- BiBaO3 (P-1): r²SCAN density of states N(E) averaged over approximately EF ± 0.4 eV 0.034 states/eV per atom
- Sr4Sb3 (I-43d), neutral antimony-site vacancy (VSb), cell size N_atoms = 28: LDA density of states N(E) averaged over approximately EF ± 0.4 eV 0.412 states/eV per atom
- Bi2Sb2SeTe5 (Imm2): OFR2 density of states N(E) averaged over approximately EF ± 0.4 eV 0.576 states/eV per atom
- BiPd5Mn (P4/mmm), neutral palladium-on-manganese antisite (PdMn), cell size N_atoms = 28: r²SCAN density of states N(E) averaged over approximately EF ± 0.4 eV 0.536 states/eV per atom, spin polarization around the Fermi energy 2.35 %, net spin magnetization integrated over the cell 14.05 Bohr magnetons, largest on-site spin moment 4.176 Bohr magnetons
- Hf2ZrInC (P4/mmm), neutral Hf vacancy, 30-atom cell: GGA-PBEsol density of states N(E) averaged over approximately EF ± 0.4 eV 0.499 states/eV per atom
- Ni6FeCr (P4/mmm), neutral chromium-on-nickel antisite (CrNi) (next to 4 Cr and 8 Ni), cell size N_atoms = 32: r2SCAN+rVV10 density of states N(E) averaged over approximately EF ± 0.4 eV 0.793 states/eV per atom, spin polarization around the Fermi energy 10.54 %, net spin magnetization integrated over the cell 38.93 Bohr magnetons, largest on-site spin moment 3.199 Bohr magnetons
- CoNi (I41/amd): r2SCAN+rVV10 density of states N(E) averaged over approximately EF ± 0.4 eV 0.821 states/eV per atom, spin polarization around the Fermi energy -67.22 %, largest on-site spin moment 1.963 Bohr magnetons [lab value: CoNi (alloy, Fm-3m): ordered moment = 1.8 μB (for Co, neutron diffuse scattering)]
- Co8WNbTa2 (P3m1), neutral niobium-on-tantalum antisite (NbTa) (next to 12 Co, 3 Ta and 1 W), cell size N_atoms = 36: r²SCAN density of states N(E) averaged over approximately EF ± 0.4 eV 1.131 states/eV per atom, spin polarization around the Fermi energy -23.20 %, net spin magnetization integrated over the cell 42.88 Bohr magnetons, largest on-site spin moment 1.800 Bohr magnetons
- Ti4AuInN2 (P-6m2), neutral Ti-on-Au antisite, 32-atom cell: vdW-DF3-opt1 density of states N(E) averaged over approximately EF ± 0.4 eV 0.664 states/eV per atom
- Ir3Si (I4/mcm), Sn substituting for Ir (12-fold site), 1 in 24: r2SCAN+SOC density of states N(E) averaged over approximately EF ± 0.4 eV 0.486 states/eV per atom
- rock-salt InP (Fm-3m), Fe substituting for In, 6.25% Fe: GGA-PBEsol density of states N(E) averaged over approximately EF ± 0.4 eV 0.479 states/eV per atom
- MoTi3C3 (Cmcm): HSE06 density of states N(E) averaged over approximately EF ± 0.4 eV 0.229 states/eV per atom
- Al5Zn2Sr (Immm), thallium at the aluminum position (TlAl) (7-fold site), 1/20 substitution: TM density of states N(E) averaged over approximately EF ± 0.4 eV 0.296 states/eV per atom
- Al4NiPt3La2 (P-4m2), neutral platinum-site vacancy (VPt) (5-fold site), cell size N_atoms = 30: r2SCAN+rVV10 density of states N(E) averaged over approximately EF ± 0.4 eV 0.689 states/eV per atom
- InFe4Ti (F-43m), scandium at the titanium position (ScTi), 1/4 substitution: GGA-PBEsol (remark: doubtful) density of states N(E) averaged over approximately EF ± 0.4 eV 0.800 states/eV per atom, spin polarization around the Fermi energy -5.60 %, net spin magnetization integrated over the cell 24.09 Bohr magnetons, largest on-site spin moment 1.732 Bohr magnetons
- Pt5Se9Te (P3m1), neutral Se vacancy (site 7 of 9), 45-atom cell: HSE12s density of states N(E) averaged over approximately EF ± 0.4 eV 0.197 states/eV per atom
- CdO (Fm-3m), lead at the cadmium position (PbCd), 1/16 substitution: vdW-DF-C09 density of states N(E) averaged over approximately EF ± 0.4 eV 0.037 states/eV per atom
- ZnPd2Zr3 (P4mm), neutral palladium-site vacancy (VPd) (13-fold site), cell size N_atoms = 24: HSE06 density of states N(E) averaged over approximately EF ± 0.4 eV 0.631 states/eV per atom
- In6Mg6Sr (C2/m), neutral magnesium-site vacancy (VMg) (site 2 of 2), cell size N_atoms = 26: GGA-PBEsol density of states N(E) averaged over approximately EF ± 0.4 eV 0.430 states/eV per atom
- AlY2CaO (P4/mmm), neutral oxygen-site vacancy (VO), cell size N_atoms = 30: HISS density of states N(E) averaged over approximately EF ± 0.4 eV 0.460 states/eV per atom
- Sc2AsSb (P6_3/mmc): rMS-RPBEl (remark: doubtful) density of states N(E) averaged over approximately EF ± 0.4 eV 0.226 states/eV per atom
- CsCl-type PdSc, neutral palladium-site vacancy (VPd), cell size N_atoms = 32: r²SCAN density of states N(E) averaged over approximately EF ± 0.4 eV 0.662 states/eV per atom
- anti-CdI2-type Ti2O: vdW-DF-cx density of states N(E) averaged over approximately EF ± 0.4 eV 0.416 states/eV per atom
- A15 SnNb3, beryllium at the tin position (BeSn), 1/8 substitution: r²SCAN density of states N(E) averaged over approximately EF ± 0.4 eV 1.094 states/eV per atom
- Ni3IrY2 (R-3m): HSE06 density of states N(E) averaged over approximately EF ± 0.4 eV 0.580 states/eV per atom
- Ta2PtS2Se4, phosphorus at the selenium position (PSe) (3-fold site) in a sheet, dopant: P, 12.5%: SOGGA density of states N(E) averaged over approximately EF ± 0.4 eV 0.254 states/eV per atom
- PtRhSr2N (P4/mmm): r2SCAN+SOC density of states N(E) averaged over approximately EF ± 0.4 eV 0.392 states/eV per atom
- TaZr4Hf3N8 (P3m1), oxygen at the nitrogen position (ON) (site 3 of 8), dopant: O, 12.5%: TPSS density of states N(E) averaged over approximately EF ± 0.4 eV 0.310 states/eV per atom
- In3AgCu2Mg6Ba3 (Fmm2): r²SCAN density of states N(E) averaged over approximately EF ± 0.4 eV 0.559 states/eV per atom
- Sc10Ge3Te3 (P31m): r²SCAN density of states N(E) averaged over approximately EF ± 0.4 eV 0.750 states/eV per atom
- CuAu6V (Pmmm), neutral vanadium-on-copper antisite, cell size N_atoms = 32: HSE06 density of states N(E) averaged over approximately EF ± 0.4 eV 0.342 states/eV per atom, spin polarization around the Fermi energy 2.74 %, net spin magnetization integrated over the cell 3.059 Bohr magnetons, largest on-site spin moment 2.663 Bohr magnetons
- Ta2ScSr3O9 (P-3m1), barium at the strontium position (BaSr) (site 2 of 2), 1/6 substitution: rev-vdW-DF2 density of states N(E) averaged over approximately EF ± 0.4 eV 0.185 states/eV per atom